r2SCAN meta-GGA predicts that α′-Ag3In (Pm-3m) (+0.5% uniaxial strain along [111]) (remark: doubtful: the k-mesh, or the interpolation on it, may be too coarse) has an average volume per atom of 18 A^3/atom. Measurements on unstrained Ag3In (Pm-3m) find a volume of 17.79 Å³/atom (diffraction).